Simulation summary

Experiment gives W (Im-3m) a band gap of 0 eV (a metal, no gap).
Task: estimate the MS-B86bl result for cubic W (space group Im-3m).
Answer: theoretical VBM–CBM gap 0.00 eV